Calculated properties

We ran optB86b-vdW on NO3Y4 in Pm-3m and found that its mean atomic volume is 13.9 A^3/atom.
When Li2NaRh3Sn3Zr3 in Imm2 is calculated with r²SCAN, the mean atomic volume is 17.2 A^3/atom.
We ran PET-OMAD-S (machine-learned potential) on AuCu2La3 in P4/mmm and found that its mean atomic volume is 23.9 A^3/atom.
When CGe2Si5 in I-42m is calculated with HSE06, the mean atomic volume is 17.6 A^3/atom.
When Cd5SSe3Te in R3m (-2.4% uniaxial strain along [11-20]) is calculated with PBEsol, the mean atomic volume is 28.3 A^3/atom.
Experimentally, Sc2Te3 (Fddd) at ambient pressure has a volume of 29.41 Å³/atom (298 K, diffraction). We ran PBEsol on Sc2Te3 in C2/c (at 2 GPa) and found that its mean atomic volume is 27.4 A^3/atom.
When AuTiZr in I4mm is calculated with HSE06, the mean atomic volume is 19.0 A^3/atom.
When Te4VW in P-6m2 is calculated with rVV10, the mean atomic volume is 26.7 A^3/atom.
We ran PBEsol on BNi2Rh3Ti3 in P-62m and found that its mean atomic volume is 12.4 A^3/atom.
When AgCuZn2 in Pmmn is calculated with AM05, the mean atomic volume is 13.5 A^3/atom.
We ran HSE06 on CN2NbTa2 in Pm and found that its mean atomic volume is 11.5 A^3/atom.
We ran optPBE-vdW on Cd2Mg2SSe3 in P1 and found that its mean atomic volume is 26.2 A^3/atom.
We ran optB88-vdW on CuSnSr in P63/mmc and found that its mean atomic volume is 27.8 A^3/atom.
We ran PBEsol on Pt2Pd2In in Immm and found that its mean atomic volume is 15.6 A^3/atom.
When Ba2O6RuSr in I4/m ((001)-plane biaxial strain: -0.5%) is calculated with PBEsol (remark: not the ground state), the mean atomic volume is 15.1 A^3/atom.
When AlGaN2 in R3m (at p = 2 GPa) is calculated with LDA, the mean atomic volume is 10.5 A^3/atom.